Simulation summary

formula, space group, system, method, result, experiment
trigonal Na2SO3, P-3, "neutral O vacancy (V_O), 36-atom cell", r2SCAN0, computed widest gap near the Fermi level 5.194 eV; computed gap between filled and empty levels 5.194 eV, -
Ruddlesden-Popper Sr2TiO4, I4/mmm, "Mg substituting for Sr, 1 in 10", HSE06, computed widest gap near the Fermi level 3.661 eV; computed gap between filled and empty levels 3.661 eV, "undoped Sr2TiO4 (I4/mmm): band gap 3.52 eV (powder, 295 K, diffuse reflectance)"
tetragonal ZnTa2N4, I41/amd, "Zn-site Cu (Cu_Zn), 1 in 4", HSE06, computed widest gap near the Fermi level 0.311 eV; computed gap between filled and empty levels 0.000 eV; net spin moment of the cell 1 μB; largest spin moment on one atom 0.456 μB, -
monoclinic YSc2GaN4, Pm, -, B3LYP, computed widest gap near the Fermi level 3.319 eV; computed gap between filled and empty levels 3.319 eV, -